Simulation summary

As4 Ge1 Sr4 in P-43n, no. 218 / hybrid DFT (HSE06) / calculated Eg^dir 1.41 eV
NaAg4F5 in I4/mmm / hybrid DFT (HSE06) / calculated Eg^dir 2.41 eV
Ir3 O8 Sr2 in C2/m, no. 12 / hybrid DFT (HSE06) / calculated Eg^dir 1.52 eV
Cd2 Ge1 Se4 in I-4, no. 82 / r2SCAN+rVV10 / calculated Eg^dir 1.42 eV
LaSc3Se6 in P21/m / hybrid DFT (HSE06) / calculated Eg^dir 1.05 eV / calculated band gap with SOC 0.99 eV
Co10Ge3O16 in R-3m / r2SCAN+U / calculated Eg^dir 2.46 eV / calculated band gap with SOC 2.39 eV
Au1 Gd1 Te2 in P-421m, no. 113 / hybrid DFT (HSE06) / calculated Eg^dir 0.87 eV
Er1 F5 Sr1 in P21/c, no. 14 / hybrid DFT (HSE06) (remark: 4f levels left out) / calculated Eg^dir 9.61 eV
Ag1 S1 Sb1 in Pnma, no. 62 / r2SCAN+rVV10 / calculated Eg^dir 0.29 eV
SrTa2O6 in Pnma / hybrid DFT (HSE06) / calculated Eg^dir 4.82 eV / calculated band gap with SOC 4.81 eV / ρ 7.63 g/cm3 / decomposition energy ΔEd (compound minus competing phases) -28 meV atom⁻¹; vs measured: band gap = 4.4 eV (orthorhombic), band gap = 4.4 eV (powder, diffuse-reflection absorption spectroscopy)
Cu1 In1 Mg1 Te3 in Cm, no. 8 / hybrid DFT (HSE06) / calculated Eg^dir 1.41 eV
P4 S6 in P21/m, no. 11 / hybrid DFT (HSE06) / calculated Eg^dir 3.10 eV
Bi1 Er1 O3 in R3c, no. 161 / hybrid DFT (HSE06) (remark: 4f levels left out) / calculated Eg^dir 4.41 eV
Ag1 Te2 Y1 in P-421m, no. 113 / hybrid DFT (HSE06) / calculated Eg^dir 1.48 eV
Al1 N1 O2 Zn2 in Cmc21, no. 36 / hybrid DFT (HSE06) / calculated Eg^dir 3.28 eV / ρ 4.97 g/cm3 / decomposition energy ΔEd (compound minus competing phases) 29 meV atom⁻¹
Fe1 Lu1 O4 Zn1 in P2/m, no. 10 / hybrid DFT (HSE06) / calculated Eg^dir 3.84 eV / ρ 7.01 g/cm3 / decomposition energy ΔEd (compound minus competing phases) 21 meV atom⁻¹
B3 O6 Y1 in Ibam, no. 72 / hybrid DFT (HSE06) / calculated Eg^dir 7.20 eV
Cd4 Mg1 Te5 in I-4m2, no. 119 / hybrid DFT (HSE06) / calculated Eg^dir 1.86 eV / calculated band gap with SOC 1.56 eV
Cu2 Hg1 Se2 Si1 Te2 in C2, no. 5 / hybrid DFT (HSE06) / calculated Eg^dir 0.80 eV / calculated band gap with SOC 0.70 eV
Bi1 O6 Sc1 Te1 in P-31c, no. 163 / hybrid DFT (HSE06) / calculated Eg^dir 3.50 eV
In1 K1 Te2 in I4/mcm, no. 140 / hybrid DFT (HSE06) / calculated Eg^dir 1.99 eV / calculated band gap with SOC 1.58 eV
Sb1 Te6 Tl9 in I4, no. 79 / hybrid DFT (HSE06) / calculated Eg^dir 0.94 eV / calculated band gap with SOC 0.51 eV
Zn2GeS4 in I-4 / hybrid DFT (HSE06) / calculated Eg^dir 3.11 eV / ρ 3.75 g/cm3 / decomposition energy ΔEd (compound minus competing phases) 32 meV atom⁻¹
K2 Mg1 Se2 in Ibam, no. 72 / hybrid DFT (HSE06) / calculated Eg^dir 3.66 eV